Within MACE-MPA-0 (machine-learned potential), trigonal Co3Ti2Si4 [P-3m1] is found to have an elastic constant C44 of 59.11 GPa, a Poisson's ratio (Hill average) of 0.347, a longitudinal speed of sound in a polycrystal of 6.676 km/s, a transverse speed of sound in a polycrystal of 3.233 km/s and an elastic Debye temperature of 448.4 K.
Within r²SCAN, NaBiTi2O6 [C2/m] (+1% biaxial strain in the (100) plane) is found to have a longest distance from Bi to its first shell of neighbours of 2.375 Å and a strain normal to the (100) plane of -0.849 %.
trigonal Mo2SSe3 [P3m1] (-1% biaxial strain in the (0001) plane) was studied in PBE+D3(BJ), where its mean electron mass equals 0.50 electron masses.
orthorhombic Pd2GeIn [C222] (at 10 GPa) was studied in GGA-PBEsol, where its volume equals 15.8 Å³ per atom.
Within GGA-PBEsol, Mg4ZrSnO8 [P2/m] (+1.5% biaxial strain in the (001) plane) is found to have an energy relative to the unstrained cell of 3.940 meV/atom and a mean in-plane stress, positive in tension of 3.921 GPa.
ZnHgSSe [R3m] was studied in LDA, where its energy of formation equals -0.47 eV per atom.
HfGeSi2O8 [I-4m2] (-3% biaxial strain in the (001) plane) was studied in GGA-PBEsol, where its lattice constant a equals 6.201 Å, its lattice constant c equals 6.146 Å, its density equals 6.116 g/cm³, its mean distance to the nearest neighbour equals 1.690 Å, its shortest distance from Hf to its first shell of neighbours equals 1.991 Å and its longest distance from Hf to its first shell of neighbours equals 2.292 Å.
Within r2SCAN+D4, tetragonal Cu2ClI [P4mm] is found to have a mean electron mass of 0.29 electron masses.
Within SevenNet-0+D3(BJ) (machine-learned potential), trigonal InGa7Se7S [P3m1] (+2% uniaxial strain along [11-20], other dimensions held) is found to have an energy relative to the unstrained cell of 2.435 meV/atom and a uniaxial stress, positive in tension of 1.515 GPa.
Within GGA-PBEsol, ferroelectric sodium nitrite is found to have a volume of 13.3 Å³ per atom. Experimentally, it has a volume of 13.92 Å³/atom (diffraction).
Within PET-OMat-S (machine-learned potential), tetragonal TaSbSe5 [I4mm] is found to have an energy of formation of 0.02 eV per atom.
Within GGA-PBE, a 2D sheet of BaPbSn2F8 (-1.5% biaxial strain in its plane) is found to have an energy relative to the unstrained cell of 3.057 meV/atom and a mean in-plane stress, positive in tension of -0.925 N/m.
orthorhombic ScBN2 [Amm2] was studied in rev-vdW-DF2, where its density of states within about 0.2 eV of the Fermi level equals 0.066 states/eV per atom.
Within rigid-ion Morse (force field), LiNbO3-type magnesium titanate [R3c] (remark: without LO-TO splitting) is found to have a top optical phonon of 822 cm⁻¹. In experiments on MgTiO3 (R-3), the highest zone-centre phonon is 714 cm⁻¹ (powder, 293 K, Raman spectroscopy).
A 2D sheet of LiBiBr4 (+0.5% biaxial strain in its plane) was studied in LDA+SOC (remark: doubtful), where its hole mass (harmonic mean over directions) equals 1.173 m_e.
monoclinic TiSiN2O [Cc] was studied in GGA-PBE (remark: doubtful), where its hole mass (harmonic mean over directions) equals 2.239 m_e.
Within PET-MAD-S 1.6 (machine-learned potential), 14H-silicon carbide [P3m1] (-1.2% biaxial strain in the (0001) plane) is found to have a volume of 10.1 Å³ per atom. Measurements on unstrained SiC (P3m1) find a volume of 10.35 Å³/atom (diffraction).
Within r2SCAN+rVV10, Re2S3Se [P3m1] is found to have a volume of 18.5 Å³ per atom.
Within LDA, rhombohedral Co2Ni2Cu [R3m] (+1.5% biaxial strain in the (0001) plane) (remark: doubtful) is found to have a mean in-plane stress, positive in tension of 7.277 GPa.
GaAl3S6 [R3] was studied in GGA-PBE (remark: without LO-TO splitting), where its top optical phonon equals 385 cm⁻¹.
double perovskite cesium sodium indium chloride (-1.6% biaxial strain in the (001) plane) was studied in GGA-PBE (remark: doubtful), where its hole mass (harmonic mean over directions) equals 1.544 m_e.
orthorhombic BaPbTi2O6 [Pmm2] was studied in GGA-PBE, where its calculated band gap equals 2.12 eV.
Within GGA-PBE, monoclinic MnZnSb2O7 [C2] (+1.6% uniaxial strain along [010], other dimensions held) is found to have a mean distance to the nearest neighbour of 1.965 Å, a shortest distance from Sb to its first shell of neighbours of 1.922 Å and a longest distance from Sb to its first shell of neighbours of 2.089 Å.
Within GGA-PBE, Hf2Ti3N5 [R-3m] (-1% biaxial strain in the (0001) plane) is found to have a strain normal to the (0001) plane of 0.780 %.
Within LDA, PbGe [F-43m] (-1.6% uniaxial strain along [111]) is found to have a volume of 30.9 Å³ per atom.
monoclinic Sn7GeO8 [Cm] was studied in rev-vdW-DF2, where its calculated smallest direct gap equals 1.574 eV.
Within GGA-PBEsol, a 2D sheet of GeSe (germanium selenide) (-1.5% biaxial strain in its plane) is found to have an ionization potential of 4.14 eV.
Within MACE-MPA-0+D3(BJ) (machine-learned potential), AlGaP2Se8 [C2] is found to have a volume of 25.4 Å³ per atom.
orthorhombic CoAgCu2 [Pmm2] (+1.6% uniaxial strain along [001]) was studied in PET-OMat-S (machine-learned potential), where its energy relative to the unstrained cell equals 0.970 meV/atom and its uniaxial stress, positive in tension equals 1.478 GPa.
normal spinel magnesium indium sulfide was studied in WC, where its energy of formation equals -0.91 eV per atom.
Within GGA-PBE, tetragonal CdZnSe2 [I-42d] is found to have a shear modulus (Hill average) of 20.24 GPa, a Young's modulus (Hill average) of 53.61 GPa, an elastic constant C11 of 68.35 GPa, an elastic constant C12 of 42.83 GPa and an elastic constant C13 of 42.47 GPa.
Within GGA-PBEsol, δ′-niobium nitride [P6_3/mmc] is found to have a volume of 10.6 Å³ per atom. Measurements on it find a volume of 10.55 Å³/atom (diffraction).